[PET-OMAD-S (machine-learned potential)] rhombohedral ZnGeN₂ (#166), +0.5% biaxial strain in the (10-10) plane (remark: without LO-TO splitting): highest-frequency Γ mode without LO–TO splitting = 611 cm^-1 [experiment: unstrained ZnGeN2 (Pna21): highest zone-centre phonon 785.9 cm⁻¹ (single crystal, polarized micro-Raman)]
[GGA-PBE] rhombohedral Cd₂SSe (#160), R3m order with 25% unlike pairs: E_f = -0.62 eV atom⁻¹
[GGA-PBE] cubic CsPbBr3 (Pm-3m), +2.25% shear strain between [001] and [110]: calculated Eg^dir = 1.757 eV
[MACE-MPA-0+D3(BJ) (machine-learned potential)] trigonal InGa₅As₆ (#156), -2% uniaxial strain along [0001]: mean atomic volume = 23.6 Å³/atom